{"formula": "TlGaF6", "sg": "R-3", "case": "+1.5% biaxial strain in the (0001) plane", "xc": "PET-OMAD-S+D3(BJ) (machine-learned potential)", "total energy per atom referenced to zero strain [meV/atom]": 0.608, "mean in-plane normal stress in the tension-positive convention [GPa]": 0.468}
{"formula": "In5Cu2Ag", "sg": "Cm", "case": "-0.8% (001) biaxial strain", "xc": "r²SCAN+SOC", "remark": "doubtful: the k-mesh, or the interpolation on it, may be too coarse", "near-Fermi-level density of states (DOS, window half-width ≈ 0.2 eV) [states/eV per atom]": 0.315}
{"formula": "Ge3Si3C4", "sg": "Imm2", "case": "+2.25% shear strain between [010] and [100]", "xc": "DFT (PBEsol)", "calculated bandgap [eV]": 0.00}
{"formula": "Sc3CuO", "sg": "Cmcm", "case": "+1% uniaxial strain along [100]", "xc": "r2SCAN meta-GGA", "near-Fermi-level density of states (DOS, window half-width ≈ 0.2 eV) [states/eV per atom]": 0.846, "total energy per atom referenced to zero strain [meV/atom]": 0.714, "uniaxial stress (+ tensile, − compressive) [GPa]": 1.490}
{"formula": "C3H9ClSn", "sg": "P2_1/m", "xc": "HSE06+D3", "calculated bandgap [eV]": 6.05}
{"formula": "TiCu5", "sg": "F-43m", "case": "+1.5% uniaxial strain along [110]", "xc": "DFT-LDA", "calculated bandgap [eV]": 0.00}
{"formula": "HfFr2H6", "sg": "P-3m1", "xc": "HSE06 hybrid DFT", "calculated bandgap [eV]": 3.33}
{"formula": "Mo2VSn2S10", "sg": "P-3m1", "xc": "HSE06 hybrid DFT", "near-Fermi-level density of states (DOS, window half-width ≈ 0.4 eV) [states/eV per atom]": 0.202, "spin polarization around the Fermi energy [%]": 7.07, "maximum site-projected spin moment [Bohr magnetons]": 1.222}
{"formula": "D022 TaPd3", "sg": "I4/mmm", "xc": "DFT (PBEsol)", "formation enthalpy [eV/atom]": -0.52, "measured": "formation enthalpy = -144.4 kJ/mol (direct synthesis calorimetry at 1473 K)"}
{"formula": "C6H8P2O4S", "sg": "P2_1/m", "xc": "r²SCAN+D4", "harmonic mean of the directional hole effective masses [m_e]": 0.891}
{"formula": "Al2WTi2", "sg": "C2/m", "case": "at 15 gigapascals", "xc": "r²SCAN+SOC", "near-Fermi-level density of states (DOS, window half-width ≈ 0.2 eV) [states/eV per atom]": 0.615}
{"formula": "NiPt5Mn4", "sg": "P4/mmm", "case": "at 1.5 gigapascals", "xc": "DFT (PBEsol)", "remark": "doubtful", "mean atomic volume [Å^3/atom]": 13.9}
{"formula": "PtFe8Pd", "sg": "Cmmm", "xc": "r2SCAN meta-GGA", "remark": "doubtful: it includes the strain energy of another functional's geometry", "formation enthalpy [eV/atom]": -0.01}
{"formula": "zinc-blende BeSe", "sg": "F-43m", "case": "-1% biaxial strain in the (111) plane", "xc": "r2SCAN meta-GGA", "calculated bandgap [eV]": 3.05, "measured": "unstrained BeSe (F-43m): band gap = 4.2 eV"}
{"formula": "In3Al2GaN5As", "sg": "Cm", "case": "-0.5% uniaxial strain along [010]", "xc": "DFT (PBEsol)", "near-Fermi-level density of states (DOS, window half-width ≈ 0.4 eV) [states/eV per atom]": 0.093, "total energy per atom referenced to zero strain [meV/atom]": 0.210, "uniaxial stress (+ tensile, − compressive) [GPa]": -0.784}
{"formula": "SnAg2SSe2", "sg": "Cmc2_1", "case": "[010]–[100] shear strain: +1.12%", "xc": "HSE06 hybrid DFT", "average nearest-neighbor distance [angstrom]": 2.526, "minimum distance from Ag to its nearest neighbors [angstrom]": 2.607, "longest Ag bond length in the first coordination shell [angstrom]": 2.715}
{"formula": "AlFe2Mn", "sg": "I4/mmm", "xc": "DFT (PBEsol)", "remark": "doubtful", "total magnetic moment per atom [μB/atom]": 0.00, "measured": "AlFe2Mn (L2_1, Fm-3m): saturation moment per atom = 0.395 μB"}
{"formula": "HgPb3Te4", "sg": "P4/mmm", "case": "at 4 gigapascals", "xc": "rMS-RPBEl", "reflectance R at λ = 589 nm [%]": 66.26, "refractive index n (λ = 193 nm)": 1.450, "imaginary refractive index (193 nm)": 1.664}
{"formula": "ordered In0.25Ga0.25Al0.5P0.5Sb0.25As0.25", "sg": "Cm", "case": "-2% (010) biaxial strain", "xc": "PBE0", "calculated smallest direct gap [eV]": 1.430}
{"formula": "B5Al3PSb7", "sg": "Pmm2", "case": "-1.6% axial strain in the [100] direction", "xc": "r2SCAN meta-GGA", "mean atomic volume [Å^3/atom]": 21.0}
{"formula": "Mn2Zn5Sb", "sg": "I4mm", "xc": "HSE06 hybrid DFT", "remark": "not the ground state", "near-Fermi-level density of states (DOS, window half-width ≈ 0.2 eV) [states/eV per atom]": 0.370, "maximum site-projected spin moment [Bohr magnetons]": 4.284}
{"formula": "Ta3C2", "sg": "Cmcm", "xc": "HISS", "calculated bandgap [eV]": 0.00}
{"formula": "antiperovskite Ca3SnO", "sg": "Pm-3m", "case": "+0.75% uniaxial strain along [111]", "xc": "r2SCAN meta-GGA", "mean atomic volume [Å^3/atom]": 22.6, "measured": "unstrained Ca3SnO (Pm-3m): volume = 22.59 Å³/atom (diffraction)"}
{"formula": "ordered Cd0.25Hg0.75S0.5Te0.5", "sg": "R3m", "case": "-2% axial strain in the [1-100] direction", "xc": "r2SCAN meta-GGA", "unit-cell parameter a [angstrom]": 4.368, "c-axis lattice parameter [angstrom]": 43.57, "D_calc [g/cm3]": 7.044, "average nearest-neighbor distance [angstrom]": 2.654, "minimum distance from Hg to its nearest neighbors [angstrom]": 2.544, "longest Hg bond length in the first coordination shell [angstrom]": 2.841}
{"formula": "K4RbCsCl6", "sg": "C2/m", "xc": "BEEF-vdW", "conduction-band effective mass [m_e]": 0.46}
{"formula": "Mo", "sg": "Im-3m", "xc": "TPSS", "near-Fermi-level density of states (DOS, window half-width ≈ 0.2 eV) [states/eV per atom]": 0.606, "mean Fermi velocity ⟨vF⟩ [10⁵ m/s]": 7.975}
{"formula": "ordered Cd0.6Zn0.4Se0.8Te0.2", "sg": "Imm2", "xc": "HSE06 hybrid DFT", "calculated smallest direct gap [eV]": 1.261, "harmonic mean of the directional hole effective masses [m_e]": 0.506}
{"formula": "CaSnSb2", "sg": "I-42d", "xc": "DFT (PBEsol)", "D_calc [g/cm3]": 4.742, "average nearest-neighbor distance [angstrom]": 2.869, "unit-cell parameter a [angstrom]": 7.596, "average distance from the Ca site to its 4 nearest neighbors [angstrom]": 3.134}
{"formula": "Cr5RbS8", "sg": "C2/m", "case": "+0.5% (001) biaxial strain", "xc": "HSE06 hybrid DFT", "calculated bandgap [eV]": 1.68}
{"formula": "ZnCd2Se2Te", "sg": "I-4m2", "xc": "r2SCAN meta-GGA", "lowest ω_opt(Γ) (< 0 if imaginary) [1/cm]": 33.32}
{"formula": "ordered In0.5Ga0.5Sb", "sg": "P3m1", "xc": "r2SCAN meta-GGA", "formation enthalpy [eV/atom]": -0.20}
{"formula": "AlTl2MgCa", "sg": "I-4m2", "xc": "r2SCAN meta-GGA", "mean atomic volume [Å^3/atom]": 25.5}